Computed values

Q: What does hybrid DFT (HSE06) give for cubic titanium tellurite (space group Ia$\bar{3}$, cubic) (no spin)?
A: The volume is 14.3 Å³ per atom.
Experiment gives TiTe3O8 (Ia-3) a volume of 13.70 Å³/atom (diffraction).

Q: What does r2SCAN+D4 give for kyawthuite (bismuth antimonate)?
A: The volume is 12.9 Å³ per atom.
Experiment gives it a volume of 12.86 Å³/atom (293 K, diffraction).

Q: What does DFT (r2SCAN) give for matlockite-type SrClF (space group P4/nmm)?
A: The volume is 19.8 Å³ per atom.
When it is measured, the volume is 19.74 Å³/atom (diffraction).

Task: estimate the r2SCAN+rVV10 result for Li2CeI6 (space group P-31m).
Answer: volume 36.0 Å³ per atom

Q: What does DFT (r2SCAN) give for hexagonal YCuO$_3$ (space group P6$_3$/mmc, hexagonal)?
A: The volume is 12.2 Å³ per atom.

Q: What does r2SCAN+rVV10 give for tetragonal NaBaHI (space group P4/nmm, tetragonal)?
A: The volume is 33.6 Å³ per atom.

Q: What does DFT (r2SCAN) give for tetragonal NdPtSiF (space group P4/nmm, tetragonal)?
A: The volume is 17.4 Å³ per atom.

Q: What does DFT (r2SCAN) give for rhombohedral Ca$_2$Cu$_{12}$Al$_5$ (space group R$\bar{3}$m, rhombohedral)?
A: The volume is 14.5 Å³ per atom.

Task: estimate the r2SCAN+rVV10 result for Sc2NbAlC (space group P4/mmm).
Answer: volume 17.0 Å³ per atom

Task: estimate the r2SCAN+rVV10 result for BaRh2 (space group Fd-3m).
Answer: volume 19.9 Å³ per atom

Q: What does DFT (PBEsol) give for hexagonal CaThGa$_4$ (space group P6/mmm, hexagonal)?
A: The volume is 21.9 Å³ per atom.

Task: estimate the DFT (r2SCAN) result for hexagonal Hf$_3$Ta$_2$Ga$_3$H (space group P6$_3$/mcm, hexagonal).
Answer: volume 16.2 Å³ per atom

Q: What does DFT (r2SCAN) give for LiSr2ReO6 (space group I4/m)?
A: The volume is 12.2 Å³ per atom.

Task: estimate the r2SCAN+rVV10 result for orthorhombic Ti$_2$O$_3$(SO$_4$) (space group F222, orthorhombic).
Answer: volume 12.9 Å³ per atom

Q: What does r2SCAN+rVV10 give for NaZnBi (space group P4/nmm)?
A: The volume is 25.3 Å³ per atom.

Task: estimate the DFT (r2SCAN) result for OsHg3 (space group Pm-3m).
Answer: volume 18.6 Å³ per atom